(CH7N4)(C3H2O5N5) (P-1): theory against experiment

Volume. Calculations give 8.68 Å³/atom with r²SCAN+rVV10. Experiment gives 9.14 Å³/atom (150 K, diffraction).